## hexagonal SrIr₃Ga₂ (space group #191)
DFT (PBEsol) results
remark: without LO-TO splitting
highest optical phonon frequency at Γ: 274 1/cm

## tetragonal YNiHgGe₂ (space group #119)
SevenNet-l3i5 (machine-learned potential) results
remark: without LO-TO splitting
highest optical phonon frequency at Γ: 238 1/cm

## monoclinic Cd₄Hg₂Se₂TeS₃ (space group #5), under an applied pressure of 4 GPa
hybrid DFT (HSE06) results
remark: without LO-TO splitting
highest optical phonon frequency at Γ: 299 1/cm

## rhombohedral Ti₂Pt₂GeSn (space group #160)
DFT (r2SCAN) results
remark: without LO-TO splitting
highest optical phonon frequency at Γ: 293 1/cm

## Al5P2As3 (space group I-4m2)
DFT (r2SCAN) results
remark: without LO-TO splitting
highest optical phonon frequency at Γ: 451 1/cm

## cubic Fe₇Mn (space group #229)
hybrid DFT (HSE06) results
remark: without LO-TO splitting
highest optical phonon frequency at Γ: 295 1/cm

## 2H delafossite CuAlO₂, +1.6% (10-10) biaxial strain, out-of-plane dimension fixed
rigid-ion Morse (force field) results
remark: without LO-TO splitting
highest optical phonon frequency at Γ: 902 1/cm
measured: unstrained CuAlO2 (delafossite, R-3m): highest zone-centre phonon 767 cm⁻¹ (powder, Raman spectroscopy)

## trigonal GaAl₃AsBi₃ (space group #156)
DFT (r2SCAN) results
remark: without LO-TO splitting
highest optical phonon frequency at Γ: 341 1/cm

## trigonal In₂NP (space group #156)
DFT (r2SCAN) results
remark: without LO-TO splitting
highest optical phonon frequency at Γ: 540 1/cm

## LaZrCo2Sn2 (space group P-3m1), on the lattice of LaZrCo2Ge2
DFT (PBEsol) results
remark: without LO-TO splitting
highest optical phonon frequency at Γ: 259 1/cm

## tetragonal TaPt₂ (space group #139)
PET-MAD-S 1.6 (machine-learned potential) results
remark: without LO-TO splitting
highest optical phonon frequency at Γ: 183 1/cm

## cubic RuPt (space group #221), cell parameters taken from RuAl
hybrid DFT (HSE06) results
remark: without LO-TO splitting
highest optical phonon frequency at Γ: 225 1/cm

## SeOF2 (space group Pca21), at 8 GPa
r2SCAN+D3(BJ) results
remark: without LO-TO splitting
highest optical phonon frequency at Γ: 923 1/cm

## monoclinic Th₃Te₃H₃IBr₂ (space group #8)
rVV10 results
remark: without LO-TO splitting
highest optical phonon frequency at Γ: 994 1/cm

## monoclinic CsKScBiS₄ (space group #10)
r2SCAN+D3(BJ) results
remark: without LO-TO splitting
highest optical phonon frequency at Γ: 286 1/cm

## CsZn4BiAs2 (space group P4/mmm)
DFT (PBEsol) results
remark: without LO-TO splitting
highest optical phonon frequency at Γ: 209 1/cm

## trigonal PtAl₅ (space group #164)
DFT (r2SCAN) results
remark: without LO-TO splitting
highest optical phonon frequency at Γ: 363 1/cm

## CuNiGe3O8 (space group Cm), -2.25% biaxial strain in the (100) plane
PET-OMat-S (machine-learned potential) results
remark: without LO-TO splitting
highest optical phonon frequency at Γ: 718 1/cm

## HfPt2Ni (space group P4/mmm)
MACE-MPA-0 (machine-learned potential) results
remark: without LO-TO splitting
highest optical phonon frequency at Γ: 184 1/cm

## trigonal SrPtSO₆ (space group #149)
DFT (PBEsol) results
remark: without LO-TO splitting
highest optical phonon frequency at Γ: 736 1/cm

## TiHfCN (space group I-4m2)
DFT (PBEsol) results
remark: without LO-TO splitting
highest optical phonon frequency at Γ: 698 1/cm

## tetragonal Ba₂Sr₂Zn₄Si₃Ge (space group #107)
DFT (PBEsol) results
remark: without LO-TO splitting
highest optical phonon frequency at Γ: 260 1/cm

## monoclinic CSi₅ (space group #10)
PET-OMAD-S (machine-learned potential) results
remark: without LO-TO splitting
highest optical phonon frequency at Γ: 825 1/cm

## orthorhombic Rh₂Sn₃Pb (space group #42)
PET-MAD-S 1.6 (machine-learned potential) results
remark: without LO-TO splitting
highest optical phonon frequency at Γ: 190 1/cm